r²SCAN predicts that MgSn3Zn2O6 in P3m1 has an effective mass of electrons of 0.61 mₑ.
LDA predicts that Ge2ZrTiO6 in P4/mmm has an effective mass of electrons of 0.25 mₑ.
PBE gives a sheet of PdPtSe2S2 an ionisation energy of 5.34 eV.
PBE gives LaCuOTe in P4/nmm (shear strain of +6.75% between the [110] and [001] directions) a theoretical smallest direct gap of 1.295 eV. Experimentally, unstrained LaCuOTe (P4/nmm) has a band gap of 2.4 eV (powder, optical measurement).